DFT results

Compound & Space group & System & Theory & Remark & Result & expt. \\
\hline
hexagonal Ta$_3$C$_2$Si & P6$_3$/mmc & -1.5% biaxial strain in (0001), no Poisson relaxation & r2SCAN+SOC & - & calculated E$_{gap}$ 0.00 eV & - \\
Co2Au3In3 & P3m1 & +1.5% uniaxial strain along [0001] & rVV10 & - & magnetic moment per atom 0.37 μB/atom & - \\
Au4Ag5Sn3 & P3m1 & -2.4% biaxial strain in the (0001) plane & DFT (PBEsol) & - & density of states N(E) averaged over approximately E$_F$ ± 0.4 eV 0.238 states/eV per atom; mean in-plane stress (negative in compression) -4.167 GPa & - \\
GaAl2AsSb2 & Imm2 & - & DFT (r2SCAN) & - & CBM effective mass 0.17 m0 & - \\
molybdenum(IV) selenide & - & two-dimensional crystal, +0.5% in-plane biaxial strain & RPBE & - & CBM depth below vacuum 3.96 eV & - \\
Heusler InAg2Tm & - & - & PET-OMat-S (machine-learned potential) & - & atomic volume 20.9 Å³/atom & volume 20.24 Å³/atom (diffraction) \\
trigonal cobalt zinc oxide (CoZnO$_2$) & P3m1 & - & DFT (PBE) & not the ground state & enthalpy of formation -0.99 eV per atom & - \\
cubic rhenium manganese silicide (ReMn$_2$Si) & Fm-3m & - & DFT (PBEsol) & - & atomic volume 11.6 Å³/atom & - \\
tetragonal ordered Hf$_{0.5}$Zr$_{0.5}$N & P4/mmm & (001) in-plane biaxial strain of -0.8% & DFT (r2SCAN) & without LO-TO splitting & maximum zone-center phonon frequency (no LO-TO splitting) 535 cm-1 & - \\
hexagonal intermetallic La$_5$Pb$_3$ & P6$_3$/mcm & - & PET-MAD-S 1.6 (machine-learned potential) & - & lowest optical phonon frequency at Γ (imaginary shown as negative) 26.55 cm-1 & - \\
cubic intermetallic WCo$_2$Al & Fm-3m & spin-polarized, FM & DFT (PBE) & - & max. atomic spin moment m$_s$ 0.934 Bohr magnetons & - \\
Ag2GeO3 & Cmc21 & - & DFT (PBEsol) & - & enthalpy of formation -0.84 eV per atom & - \\
β-trisilicon tetranitride & - & +2.4% biaxial strain in (0001), no Poisson relaxation & DFT (PBEsol) & - & ε(0) 8.5 & unstrained Si3N4 (P63/m): static permittivity 7.9 (ceramic, hot-pressed, at 10 GHz) \\
Cu2InScO4 & P-3m1 & - & revPBE & doubtful & hole effective mass (harmonic mean over directions) 1.996 m0 & - \\
tetragonal intermetallic Fe$_3$Pd$_2$ & P4/mmm & fixed Fe$_3$Ni$_2$ cell & DFT (PBE) & - & density of states N(E) averaged over approximately E$_F$ ± 0.2 eV 0.782 states/eV per atom; near-E$_F$ spin polarization 0.17 %; max. atomic spin moment m$_s$ 2.724 Bohr magnetons & - \\
Ca2MgPdHg & Imm2 & - & DFT (r2SCAN) & - & density of states N(E) averaged over approximately E$_F$ ± 0.2 eV 0.525 states/eV per atom & - \\
orthorhombic tantalum niobium nitride (TaNb$_2$N$_3$) & Cmcm & Cmcm-type order, 56% pairs of dissimilar atoms & DFT (PBE) & - & D$_{calc}$ 10.55 g cm⁻³; ⟨d$_{NN}$⟩ 2.210 Å; lattice parameter a 2.977 Å; cell parameter along the b axis 15.48 Å; unit cell dimension c 5.584 Å & - \\
rhombohedral ordered Mg$_{0.2}$Zn$_{0.8}$S$_{0.6}$Se$_{0.4}$ & R3m & - & vdW-DF-cx & - & B$_0$ 63 GPa & - \\
hexagonal Cs$_4$SnPI$_3$ & P-6m2 & under uniaxial strain of +1% in the [0001] direction & DFT (PBE) & - & strain averaged over the two transverse directions -0.232 % & - \\
ilmenite NiTiO3 & R-3 & +1.2% uniaxial strain along [1-100] & DFT (PBE) & - & lattice parameter a 5.105 Å; unit cell dimension c 13.78 Å; D$_{calc}$ 4.993 g cm⁻³; ⟨d$_{NN}$⟩ 1.918 Å; minimum distance from Ni to its nearest neighbors 2.048 Å; largest Ni–ligand distance in the first coordination shell 2.108 Å & unstrained NiTiO3 (R-3): density 5.08 g/cm³; unstrained NiTiO3 (ilmenite type, R-3): a = 5.039, c = 13.811 Å \\
La2Pd2ZnSn & Pc & - & PET-OMAD-S (machine-learned potential) & without LO-TO splitting & maximum zone-center phonon frequency (no LO-TO splitting) 194 cm-1 & - \\
gallium(III) nitride & - & - & DFT (PBE) & without LO-TO splitting & maximum zone-center phonon frequency (no LO-TO splitting) 653 cm-1 & highest zone-centre phonon 692 cm⁻¹ (300 K, inelastic x-ray scattering) \\
rock-salt ZrC & Fm-3m & - & DFT (PBE) & - & B$_0$ 223 GPa & bulk modulus 206 GPa (298 K) \\
orthorhombic ordered W$_{0.75}$Mo$_{0.25}$O$_3$ & Pmm2 & under uniaxial strain of -2.4% in the [010] direction & DFT (PBE) & - & atomic volume 14.3 Å³/atom & - \\
vanadium molybdenum oxide (V$_2$MoO$_8$) & - & two-dimensional crystal & rSCAN & doubtful & CBM depth below vacuum 7.26 eV & - \\
strontium zirconium telluride (SrZrTe$_6$) & - & two-dimensional crystal, +1.2% in-plane biaxial strain & DFT (PBEsol) & doubtful & E$_{vac}$ − E$_F$ 4.42 eV & - \\
hexagonal silver copper gallium oxide (AgCuGa$_2$O$_4$) & P-6m2 & - & PW91 & doubtful: it includes the strain energy of another functional's geometry & enthalpy of formation -1.34 eV per atom & - \\
orthorhombic lead silicide (Pb$_3$Si$_5$) & Pmm2 & (001) in-plane biaxial strain of +1% & DFT (PBEsol) & - & atomic volume 26.8 Å³/atom & - \\
cubic yttrium indium nitride (YIn$_3$N$_4$) & Pm-3m & - & DFT-LDA & - & B$_0$ 177 GPa & - \\
valentinite (diantimony trioxide) & - & - & MACE-MPA-0 (machine-learned potential) & - & atomic volume 18.8 Å³/atom & volume 16.56 Å³/atom (diffraction) \\
tetragonal cesium thallium osmium oxide (CsTlOs$_4$O$_{12}$) & I-4m2 & - & DFT (PBEsol) & - & enthalpy of formation -1.18 eV per atom & - \\
cubic lead tungsten sulfide (Pb$_3$WS$_6$) & Fm-3m & - & rSCAN & - & calculated E$_{gap}$ 0.00 eV & - \\